Computed values

hexagonal gadolinium oxysulfide [P3̄m1, trigonal]; HSE03; largest spin moment on one atom 6.932 μB [measured: ordered moment 6.78 μB (powder, for Gd, 1.8 K, magnetisation plateau above 12 T)]
(100)-oriented tetragonal Cs₂CuMnCl₆ surface [I4/mmm, tetragonal], slab thickness = 7.2 Å; r2SCAN+rVV10; largest spin moment on one atom 3.986 μB